Simulation summary

W2MoCo3 in Pmm2, neutral Mo-on-W antisite defect (next to 9 Co, 1 Mo and 2 W), 36-atom cell | r2SCAN | average displacement of first-nearest-neighbor atoms away from the defect site 0.000 angstrom | maximum host-atom displacement Δr_max 0.025 angstrom
Ti2V2C3N in R-3m, neutral V-on-Ti antisite, 32-atom cell, from the pure elements | PBEsol | defect formation enthalpy ΔH_f 1.23 eV
La2Zn4Al3Si in C222, Ga atom occupying a Zn lattice site (site 2 of 3), 1 in 12 | vdW-DF2 (remark: doubtful: it includes the strain energy of another functional's geometry) | substitution energy E_sub 0.00 eV
HfCrSi in Pnma, Y atom occupying a Hf lattice site, 1 in 8 | LDA | electronic density of states near the Fermi level (within about 0.4 eV) 0.693 states/eV per atom
CsO3Br(11-20) surface in R3m, 6.4 Å film | HSE06 | calculated smallest direct gap 6.297 eV
half-Heusler ScNiBi(110) surface, 6.5 Å film | PBEsol+DMFT | long-time d-shell moment in the paramagnet (maximum over sites) 0.030 Bohr magnetons | largest instantaneous d-shell magnetic moment 0.957 Bohr magnetons
ScZr4N4(001) surface in I4/m, 6.8 Å film | r2SCAN | electronic density of states near the Fermi level (within about 0.2 eV) 0.408 states/eV per atom
Zr3CoSi3 in C2/m, Hf atom occupying a Zr lattice site (7-fold site), 1 in 18 | r2SCAN | lattice constant a 9.944 angstrom | b-axis length 3.840 angstrom | c 12.81 angstrom | average bond length at the dopant site (7 nearest neighbors) 2.813 angstrom | volumetric strain based on volume per atom -0.209 %
RbNa2Au3Bi2 in R-3m | SOGGA11 | enthalpy of formation -0.23 eV per atom
Cu3Si (tricopper silicide) in P6_3/mmc, (0001) facet, 6.1 Å film | HSE06 | calculated E_gap 0.00 eV
TiPtAu in I4mm | TASK | calculated E_gap 0.00 eV
ordered GaAs0.25Sb0.75 in P-4m2, neutral As vacancy defect, 32-atom cell, from the pure elements | r2SCAN+D3(BJ) | defect formation enthalpy ΔH_f 3.38 eV
Sr3Nb2O8 in R-3m | LDA | cell volume per atom 14.7 Å³/atom
Fe11Ni2Co2Pt in P4/mmm, middle pair | r2SCAN | electronic density of states near the Fermi level (within about 0.4 eV) 0.692 states/eV per atom | spin polarization near the Fermi level -60.29 % | total magnetic moment per cell 37.82 Bohr magnetons | maximum local spin moment 3.094 Bohr magnetons | pair interaction energy (negative = attractive) 0.180 eV
Ca2Au3Ga4Al in P-4m2, neutral Ca vacancy defect, 30-atom cell, from the pure elements | r2SCAN | defect formation enthalpy ΔH_f 3.37 eV
FePtNi, (100) film, about 8 Å thick (on the ordered crystal's own axes), with Pd for the outermost Fe | MS-PBEl | net magnetization 0.97 μB/atom
RbInPo(001) surface in Cmcm, 5.5 Å film | r2SCAN | average nearest-neighbor distance 3.278 angstrom | film thickness t from the outermost nuclear positions 3.082 angstrom | shortest interatomic distance 3.056 angstrom
In3Al4P6As in Cm, neutral In vacancy defect (site 3 of 3), 42-atom cell | r2SCAN (remark: doubtful: the moment doesn't fit the electron count, so bands are partly filled on this k-mesh) | total magnetic moment per cell 2 Bohr magnetons | maximum local spin moment 0.454 Bohr magnetons
InGaSe3 in C2/m, sheet, 2 layers | HSE03 (remark: doubtful) | hole effective mass (harmonic mean over directions) 0.944 m0
BaNi3Ga2(100) surface in P-1, 8.2 Å film | vdW-DF | electronic density of states near the Fermi level (within about 0.2 eV) 0.668 states/eV per atom
MnGeTe3 in R-3, sheet, 2 layers | mBEEF | net magnetization 0.80 μB/atom
beta-LiSn in I41/amd, (001) surface, 10.7 Å film | PBEsol | surface formation energy 0.70 J m⁻²
Mn2Rh3Ge(010) surface in Cmmm, 6.4 Å film | HSE06 | net magnetization 1.65 μB/atom
TiNbWAl in F-43m, neutral W-on-Ti antisite defect, 32-atom cell, from the pure elements | TPSS (remark: doubtful: it includes the strain energy of another functional's geometry) | defect formation enthalpy ΔH_f 1.34 eV
CuF3 (copper trifluoride) in P6_322, Zn atom occupying a Cu lattice site, 1 in 6 | r2SCAN | total magnetic moment per cell 1 Bohr magnetons | maximum local spin moment 1.129 Bohr magnetons
Bi2S2Se, neutral Se vacancy in a sheet, 35-atom cell | r2SCAN | valence band maximum below the vacuum level 5.63 eV
SnSi11 in P31m, neutral Si vacancy defect (site 2 of 5), 36-atom cell, Sn-rich | HSE06 (remark: doubtful: it includes the strain energy of another functional's geometry) | defect formation enthalpy ΔH_f 3.60 eV
MnI2O6 in P2_1 | r2SCAN (remark: not the ground state) | maximum local spin moment 4.499 Bohr magnetons; vs experiment: ordered moment 4.47 μB (for Mn, 1.6 K, neutron powder diffraction)
Ba3Sr3Ca in P6_3/m, Na atom occupying a Ca lattice site, 16.7% Na | HSE06 | electronic density of states near the Fermi level (within about 0.4 eV) 1.214 states/eV per atom
VMo3(010) surface in Immm, 4.4 Å film | HSE06 | electronic density of states near the Fermi level (within about 0.2 eV) 0.921 states/eV per atom
Ca2Pd3Al4Ge in P-4m2 | PET-OMat-S (machine-learned potential) | elastic stiffness coefficient c44 15.17 GPa | polycrystalline Poisson's ratio ν (Hill average) 0.404
Tl3InSc4O8 in Pm | PBEsol | hole effective mass (harmonic mean over directions) 2.289 m0 | E_mix (ref. TlScO2 and InScO2, both Ima2) -0.868 meV atom⁻¹